DFT results

LDA gives CaCdAsI (space group Pmm2) (at 1 GPa) an atomic volume of 35 Å^3/atom.
PBEsol gives α-nickel(II) sulfide (uniaxial strain ε = +2% along [1-100]) (remark: without LO-TO splitting) a highest-frequency Γ mode without LO–TO splitting of 290 cm⁻¹. In experiments on unstrained NiS (R3m), the highest zone-centre phonon is 370 cm⁻¹ (Raman).